First-principles data

fcc platinum, +0.75% biaxial strain in the (111) plane by optB86b-vdW => atomic volume 15.5 Å³/atom; vs experiment: unstrained Pt (Fm-3m): volume 15.08 Å³/atom (diffraction)
Hf2ZrSSe5 (Cm) by HSE06+D3(BJ) => calculated Eg 0.83 eV
K4Cu4Se3S (Imm2) by r2SCAN0 => calculated Eg 2.18 eV
Rb2KIrO6 (Fm-3m) by PBEsol (remark: without LO-TO splitting) => highest phonon wavenumber at q = 0 (without LO–TO splitting) 789 1/cm
Ag2Au3Zn (P4/mmm) by r2SCAN => calculated Eg 0.00 eV
hcp titanium, -2.4% uniaxial strain along [1-100] by HSE06 => calculated Eg 0.00 eV; vs experiment: unstrained Ti (P63/mmc): band gap 0 eV (a metal, no gap)
Cs3ReO4 (I-42m) by LDA => calculated Eg 1.82 eV
Cd3ZnTe4 (I-42m) by MS-PBEl => calculated Eg 0.95 eV
AlAsO4 (aluminum orthoarsenate) (P3121) by DD-r2SCANH => calculated Eg 8.83 eV
Ba2Zn4Bi3P (C222), +1.5% biaxial strain in the (001) plane by r2SCAN => atomic volume 26.9 Å³/atom
ordered Mg0.5Zn0.5O (P4/mmm), at 10 GPa by HSE06 => calculated direct band gap 5.041 eV; vs experiment: Mg0.5Zn0.5O (alloy, P63mc): band gap 4.5 eV (film)
WRu3 (P4/mmm) by LDA => atomic volume 13.8 Å³/atom
PbSiGe4 (Cc) by SCAN => near-Fermi-level density of states (DOS, window half-width ≈ 0.4 eV) 0.052 states/eV per atom
Ta3AuZn2 (P4/mmm) by HSE06 => bulk modulus B0 174 GPa
SrAgRhH6 (F-43m), on the lattice of CaAgRhH6 by sX-LDA => calculated direct band gap 4.375 eV
Cd2PtAg (P4/mmm) by PBEsol => resistivity–mean free path product in the basal plane 13.40 10⁻¹⁶ Ω m², c-axis resistivity scaling figure of merit (ρ0λ) 9.766 10⁻¹⁶ Ω m², Poisson's ratio (Voigt–Reuss–Hill average) 0.359, polycrystalline longitudinal sound velocity 3.696 km s⁻¹, polycrystalline transverse sound velocity 1.731 km s⁻¹, elastic Debye temperature θD 224.1 K